Calculations on Zr3Nb2MoN6 (space group P-6m2) with DFT-HSE06 yield a bulk modulus B_0 of 306 GPa.
With Stillinger-Weber (force field), we obtain for Cd3Hg2Se2Te3 (space group Cm) a bulk modulus B_0 of 46 GPa.
Calculations on TlMnVCl6 (space group P312) with SevenNet-0 (machine-learned potential) yield a bulk modulus B_0 of 24 GPa.
Calculations on MnRuCoSn (space group F-43m) with DFT-PBEsol yield a bulk modulus B_0 of 204 GPa.
Calculations on Ca12Sn3SiO4 (space group Im-3m) with MACE-MPA-0 (machine-learned potential) yield a bulk modulus B_0 of 60 GPa.
Calculations on Ag2GeSbS4 (space group Pmn21) with PET-OMAD-S (machine-learned potential) yield a bulk modulus B_0 of 43 GPa.
Calculations on Cd2BiSbO6 (space group R3) with DFT-r2SCAN yield a bulk modulus B_0 of 125 GPa.
Calculations on Zr3TiPd12 (space group P-3m1) with EAM (force field) yield a bulk modulus B_0 of 155 GPa.
Calculations on Zr4SiC2 (space group Cmcm) with DFT-PBEsol yield a bulk modulus B_0 of 172 GPa.
Calculations on FrLi2AgS2 (space group C2/m) with PET-MAD-S 1.6 (machine-learned potential) yield a bulk modulus B_0 of 10 GPa.
With PBEsol0+SOC, we obtain for RbTlIn2I2Cl2 (space group P2/m) a bulk modulus B_0 of 17 GPa.
With DFT-PBEsol, we obtain for PbCd3Se4 (space group I-42m) a bulk modulus B_0 of 47 GPa.
With DFT-PBEsol, we obtain for GaAl3As2Sb2 (space group Cm) a bulk modulus B_0 of 61 GPa.
Calculations on Hf2CSb (space group P63/mmc) with PET-OMat-S (machine-learned potential) yield a bulk modulus B_0 of 145 GPa.
Calculations on Fe2Ni (space group Pnma) with EAM (force field) (remark: doubtful: it relaxed to a cell whose proportions differ from the given one's by over 8%) yield a bulk modulus B_0 of 213 GPa. As measured, Fe2Ni (alloy, Fm-3m) has a bulk modulus of 101.6 GPa (298 K, adiabatic).
With PET-OMAD-S (machine-learned potential), we obtain for Ga2GeSe (space group I-42d) a bulk modulus B_0 of 54 GPa.
Calculations on MgPbSnS3 (space group P3m1) with PET-OMat-S (machine-learned potential) yield a bulk modulus B_0 of 58 GPa.
Calculations on RhAsP (space group P21/c) with MACE-MPA-0 (machine-learned potential) yield a bulk modulus B_0 of 172 GPa.
With MACE-MPA-0 (machine-learned potential), we obtain for Ta2AlO6 (space group P42/mnm) a bulk modulus B_0 of 236 GPa.
Calculations on PbCd3Se2S2 (space group Cm) with PET-MAD-S 1.6 (machine-learned potential) yield a bulk modulus B_0 of 35 GPa.
With DFT-PBEsol, we obtain for TaW2Mo2 (space group R-3m) a bulk modulus B_0 of 282 GPa.
Calculations on cubic Mg2Ge with DFT-r2SCAN yield a bulk modulus B_0 of 57 GPa. Experiment gives it a bulk modulus of 54.6 GPa (Voigt average from measured stiffnesses).
With DFT-PBEsol, we obtain for RbAuO (space group I4/mmm) a bulk modulus B_0 of 30 GPa.
Calculations on V7Ru5 (space group Cmmm) with PET-MAD-S 1.6 (machine-learned potential) yield a bulk modulus B_0 of 191 GPa.